Computed values

Task: estimate the DFT (PBEsol) result for the (110) La₃PTe₂ surface [I4/mmm] (12.7 Å film).
Answer: average nearest-neighbour interatomic distance 2.945 Å, film thickness measured between the outermost atomic centers 9.851 Å and minimum interatomic distance 2.815 Å

Q: What does DFT (PBE) give for a neutral Pd-site vacancy (V_Pd) (site 1 of 3) in vysotskite (PdS) (32-atom cell)?
A: The average outward movement of the atoms coordinating the defect site is 0.017 Å and the largest displacement magnitude among host-lattice atoms is 0.110 Å.

Task: estimate the DFT (PBE) result for a neutral C vacancy in Si4GeC3 [P-43m] (32-atom cell, from the pure elements) (remark: doubtful).
Answer: formation energy E_f -0.84 eV

Task: estimate the DFT-LDA result for rocksalt ThN.
Answer: V/N 16.7 Å³/atom
In experiments on ThN (Fm-3m), the volume is 17.01 Å³/atom (diffraction).

Q: What does DFT (PBEsol) give for Sn₃Ge₂Pb [Imm2]?
A: The average DOS within approximately ±0.2 eV of the Fermi level is 0.121 states/eV per atom.

Q: What does HSE06@PBE give for the (100) CdZn₂S₂Se surface [Imm2] (4.0 Å film)?
A: The electron affinity (EA) is 3.26 eV.

Q: What does HSE06@PBE give for the (001) surface of orthorhombic BaCl2 [Pnma] (4.7 Å film)?
A: The electron affinity (EA) is 1.64 eV.

Task: estimate the MACE-MPA-0 (machine-learned potential) result for neutral He at an interstitial site (Heᵢ) in ordered Ge₀.₂₅Si₀.₇₅O₂ [Cmmm] (24-atom cell, from the pure elements).
Answer: formation energy E_f 0.86 eV

Task: estimate the DFT (PBE) result for vanadium substituting for Nb in TaNbRu₅Co [Immm] (1 in 4).
Answer: average DOS within approximately ±0.4 eV of the Fermi level 1.121 states/eV per atom

Task: estimate the PBE+D3 result for MgO (remark: doubtful: it includes the strain energy of another functional's geometry).
Answer: ΔH_f -2.84 eV/atom
As measured, MgO (Fm-3m) has a formation enthalpy of -601.7 kJ/mol (298 K, Kubaschewski thermochemical tables).

Task: estimate the PET-OMat-S (machine-learned potential) result for the (100) Ag₂Cd surface [Immm] (9.1 Å film).
Answer: E_surf 0.77 J/m2

Task: estimate the DFT (PBEsol) result for GeSiAs₂O [Cc].
Answer: bulk modulus B 30 GPa

Task: estimate the HSE06 hybrid DFT result for a sheet of Si3H (with Cl for the outermost H).
Answer: ionization energy 6.31 eV

Task: estimate the DFT (PBE) result for a neutral Au-site vacancy (V_Au) in MoSi2-type AlAu₂ (27-atom cell).
Answer: average DOS within approximately ±0.4 eV of the Fermi level 0.288 states/eV per atom

Task: estimate the DFT (PBE) result for the (010) Na₂ZnGeO₄ surface [C2/m] (4.5 Å film).
Answer: E_surf 0.89 J/m2

Q: What does DFT (PBEsol) give for a (010)-cut slab of TiGe₂ (about 11 Å thick, with Al for the outermost Ge)?
A: The average nearest-neighbour interatomic distance is 2.588 Å, the thickness t measured between outermost atomic centres is 9.778 Å and the first-neighbor distance from a substitutional site to the film's host atoms is 2.640 Å.

Q: What does DFT-LDA give for the (100) TiMoC surface [I4̄m2] (4.2 Å film) (remark: doubtful: it includes the strain energy of another functional's geometry)?
A: The E_surf is 2.52 J/m2.

Task: estimate the DFT (PBE) result for Cu₃TaSe₂S₂ [Cmm2].
Answer: static dielectric constant ε_0 6.7

Q: What does DFT-LDA give for a (100)-cut slab of ThPd₂Si₂ (about 10 Å thick)?
A: The WF is 4.37 eV.

Task: estimate the PBE+D3(BJ) result for P substituting for Se (P_Se) in 1T-PtSe₂ (under +1.6% of biaxial strain in the (0001) plane, 1 in 18).
Answer: cell parameter a 3.832 Å, lattice parameter c 4.684 Å, ⟨d⟩ from the doped site to its 3 NNs 2.421 Å and per-atom volume change ΔV/V_0 -0.662 %

Q: What does DFT (PBEsol) give for a neutral vanadium-on-Mn antisite in VMn [Pm3̄m] (32-atom cell, Mn-rich)?
A: The formation energy E_f is 1.30 eV.

Q: What does DFT (PBE) give for GaAlNAs [Pmc2₁]?
A: The average DOS within approximately ±0.4 eV of the Fermi level is 0.033 states/eV per atom.

Q: What does DFT-LDA give for the (112̄0) ordered InP₀.₅Sb₀.₅ surface [P3m1] (8.7 Å film)?
A: The electron affinity (EA) is 4.07 eV.

Q: What does DFT (PBE) give for a neutral Ga-site vacancy (V_Ga) in a sheet of GaGeTe (24-atom cell)?
A: The thickness t measured between outermost atomic centres is 8.517 Å, the average outward movement of the atoms coordinating the defect site is -0.086 Å and the largest displacement magnitude among host-lattice atoms is 1.443 Å.

Task: estimate the DFT (PBEsol) result for a neutral O-site vacancy (V_O) (site 4 of 8) in Ti₃GeO₈ [Pm] (24-atom cell, from the pure elements).
Answer: formation energy E_f 3.95 eV

Task: estimate the PBE+rVV10L result for the (110) ordered KBr₀.₅I₀.₅ surface [P4/mmm] (14.8 Å film).
Answer: electron affinity (EA) 2.07 eV

Task: estimate the DFT (PBE) result for I substituting for Te (6-fold site) in a sheet of InAlSTe2 (25% I).
Answer: thickness t measured between outermost atomic centres 7.032 Å, ⟨d⟩ from the doped site to its 6 NNs 3.188 Å and relative variation of the area per atom 2.271 %

Task: estimate the r2SCAN meta-GGA result for Nb substituting for Hf (Nb_Hf) (3-fold site) in ε-Hf₃N₂ (1 in 21).
Answer: average DOS within approximately ±0.4 eV of the Fermi level 0.292 states/eV per atom

Q: What does DFT (PBE) give for ordered Mg₀.₅Cd₀.₅ [P3m1]?
A: The average DOS within approximately ±0.4 eV of the Fermi level is 0.382 states/eV per atom.

Q: What does PW91 give for the (112̄0) TiSiC₂ surface [P6₃mc] (6.4 Å film)?
A: The ionization energy is 4.19 eV.

Task: estimate the HSE06@PBE result for a 2D sheet of MoO₃-II [P2₁/m] (1 layer).
Answer: ionization energy 9.58 eV
Experimentally, MoO3 (Pnma) has an ionisation energy of 9.5 eV.

Task: estimate the DFT (PBEsol) result for open-framework Si (Si24) [Cmcm].
Answer: calculated largest energy gap near the Fermi level 0.420 eV and calculated energy gap between occupied and unoccupied states 0.420 eV
Experimentally, it has a band gap of 1.3 eV (orthorhombic o-Si24 (CAS zeolite type), quasidirect, approximate).